DFT results

crystal  symmetry  measured  theory  bulk modulus B [GPa]
Pr-Pd-Ga compound PrPdGa  #62  -  r2SCAN  90
V-Cr-Zn compound V5Cr4Zn  #123  -  r2SCAN  125
Zr-Ag-Zn compound ZrAg2Zn9  #166  -  r2SCAN  104
tantalum iron boride TaFeB  #189  -  r2SCAN  264
one-dimensional long-period superstructure PdCu3  #123  -  r2SCAN  169
niobium manganese gallium carbide NbMn3Ga2C2  #156  -  r2SCAN  147
praseodymium rhenium carbide Pr12Re5C15  #189  -  r2SCAN  117
niobium sulfide Nb5S2  #139  -  r2SCAN+rVV10  110
BaLaZnNbO6  #1  -  r2SCAN  146
W-Mn-Ir compound WMnIr6  #187  -  r2SCAN  333
Cu-Au-Ga compound CuAuGa  #40  -  r2SCAN  126
Sr6Ge2N  #14  -  r2SCAN  26
LaY4Se5  R-3m  -  r2SCAN  81
Rh-Zn compound RhZn5  #71  -  r2SCAN  135
C9H14O3  #2  -  r2SCAN+rVV10  13
antifluorite potassium oxide  -  -  r2SCAN  32
YCoNiP2  I-4m2  -  r2SCAN  152
Mg-Ni-Zn compound MgNiZn11  #12  -  r2SCAN  94
Nb-Rh-Pt-Zn compound NbRhPtZn  #119  -  r2SCAN  229
Ba2FePdO6  Fm-3m  -  r2SCAN+U  153
Zr-Fe-In compound Zr4Fe2In5  #10  -  r2SCAN  94
Hf-Ta-Co compound HfTaCo  #69  -  r2SCAN  186
BaRh2GaSn  I4mm  -  r2SCAN  61
vanadium manganese phosphide V2Mn12P7  #174  -  r2SCAN  132
Hf-Rh-Zn compound HfRh5Zn2  #139  -  r2SCAN  215
zirconium vanadium sulfide ZrV4S8  #194  -  r2SCAN  68
Ga2S3 (gallium(III) sulfide)  #166  Ga2S3 (Cc): bulk modulus = 49 GPa (powder, high-pressure X-ray diffraction data of Lai et al.)  r2SCAN+rVV10  47
Ba2La3Si3O12F  P63/m  -  r2SCAN  108
Rh-Pt compound Rh4Pt5  #139  -  r2SCAN  244
dysprosium iron carbide Dy2FeC4  #72  -  r2SCAN  155
cesium copper oxide CsCu3O2  #164  -  r2SCAN  21
C20H20N4O18Tb2  #2  -  r2SCAN+rVV10  28